First-principles data

Within DFT (PBEsol), Cu3Au-type MnNi3 (+0.5% isotropic strain within the (111) plane) is found to have a volume per atom of 10.8 Å³/atom. Experiment gives unstrained MnNi3 (Pm-3m) a volume of 11.60 Å³/atom (diffraction). CdZnSi (P-6m2, #187) (at 4 GPa) was studied in DFT (PBE), where its volume per atom equals 18.2 Å³/atom. Within PW91, β-BaZn2P2 is found to have a volume per atom of 21.2 Å³/atom. Measurements on it find a volume of 21.37 Å³/atom (diffraction). Within MACE-MPA-0 (machine-learned potential), K3Ta2NbS9 (P4/mmm, #123) is found to have a volume per atom of 23.2 Å³/atom. Ru4Pb3Si (R3) was studied in SCAN, where its volume per atom equals 17.4 Å³/atom. Within DFT (PBEsol), K2BiNbO6 (Pmm2) is found to have a volume per atom of 13.8 Å³/atom. Ba2Zr6BCl17 (I4/m) (-1.2% biaxial strain in the (110) plane) was studied in DFT (PBEsol), where its volume per atom equals 24.4 Å³/atom. When unstrained Ba2Zr6BCl17 (I4/m) is measured, the volume is 25.01 Å³/atom (diffraction). GeSiO4 (P21/c, #14) (under uniaxial strain of +1% in the [010] direction) was studied in PET-OMAD-S (machine-learned potential), where its volume per atom equals 8.6 Å³/atom. Within DFT (PBEsol), Ga2NAs (P3m1) is found to have a volume per atom of 16.6 Å³/atom. SbFeO2F2 (C2/c, #15) (-1% isotropic strain within the (100) plane) was studied in DFT (PBEsol), where its volume per atom equals 12.9 Å³/atom. Experimentally, unstrained SbFeO2F2 (C2/c) has a volume of 13.15 Å³/atom (293 K, diffraction). Within GFN1-xTB (tight binding), SiSn (F-43m) is found to have a volume per atom of 27.4 Å³/atom. WMoO4 (Pnc2, #30) was studied in RPBE, where its volume per atom equals 11.3 Å³/atom. Within PET-OMat-S (machine-learned potential), HfVN2 (P4/mmm, #123) is found to have a volume per atom of 10.5 Å³/atom. CoSbO4 (I-4m2, #119) (+0.8% isotropic strain within the (100) plane) was studied in DFT (PBEsol), where its volume per atom equals 12.1 Å³/atom. Ge5C (P2/m, #10) was studied in DFT (PBEsol), where its volume per atom equals 18.9 Å³/atom. Within SevenNet-0 (machine-learned potential), SrI2 (strontium iodide) (Fm-3m, #225) is found to have a volume per atom of 43.7 Å³/atom. Experimentally, SrI2 (Pbca) has a volume of 41.18 Å³/atom (diffraction). Within DFT (PBEsol), CsMn2P2 (I4/mmm, #139) (opposite spins on successive (001) layers) is found to have a volume per atom of 20.4 Å³/atom. In experiments on CsMn2P2 (I4/mmm), the volume is 23.87 Å³/atom (diffraction). Within r2SCAN meta-GGA, TiRuTe (F-43m, #216) is found to have a volume per atom of 18.9 Å³/atom. Be2TaVGa2 (P-6m2, #187) was studied in DFT (PBEsol), where its volume per atom equals 12.6 Å³/atom. Within DFT (PBE), monoclinic sodium hydroxide (P21/m, #11) (under uniaxial strain of -3% in the [100] direction) is found to have a volume per atom of 11.1 Å³/atom. When unstrained NaOH (P21/m) is measured, the volume is 10.98 Å³/atom (diffraction). PtNiCu3 (R3m) (+2% biaxial strain in the (0001) plane) was studied in DFT (PBEsol), where its volume per atom equals 12.4 Å³/atom. PtRuGeSi (P4mm, #99) was studied in PET-OMat-S (machine-learned potential), where its volume per atom equals 14.8 Å³/atom. rhombohedral Al4C3 (R-3m) (+3% biaxial strain in the (0001) plane) was studied in DFT (PBEsol), where its volume per atom equals 12.1 Å³/atom. When unstrained Al4C3 (R-3m) is measured, the volume is 11.42 Å³/atom (diffraction). W2Mo2S7Te (P3m1, #156) was studied in GFN1-xTB (tight binding), where its volume per atom equals 17.4 Å³/atom. Within DFT (PBE), KNi2Se2 (I4/mmm, #139) (+2.4% isotropic strain within the (001) plane) is found to have a volume per atom of 20.9 Å³/atom. In experiments on unstrained KNi2Se2 (I4/mmm), the volume is 20.49 Å³/atom (300 K, diffraction). Within PW91, CoPt (Pm-3m, #221) is found to have a volume per atom of 13.7 Å³/atom. In experiments on CoPt (P4/mmm), the volume is 13.34 Å³/atom (diffraction). Within WC, SrSnZr2O6 (Pmm2, #25) is found to have a volume per atom of 14.2 Å³/atom. Within DFT (PBEsol), NaBiS2 (sodium bismuth sulfide) (P4/mmm, #123) (at 1 GPa) is found to have a volume per atom of 22.0 Å³/atom. h-BN (P63/mmc) (at 3 GPa) was studied in DFT-LDA, where its volume per atom equals 8.0 Å³/atom. Experimentally, BN (P63/mmc) at ambient pressure has a volume of 9.04 Å³/atom (diffraction). Ga2InP2Sb (P3m1) was studied in PET-OMAD-S (machine-learned potential), where its volume per atom equals 24.5 Å³/atom. Within SevenNet-0 (machine-learned potential), YScGa2N4 (Cm, #8) is found to have a volume per atom of 11.7 Å³/atom. HfZrN (Pm) (+1.5% biaxial strain in the (001) plane) was studied in DFT (PBEsol), where its volume per atom equals 15.6 Å³/atom.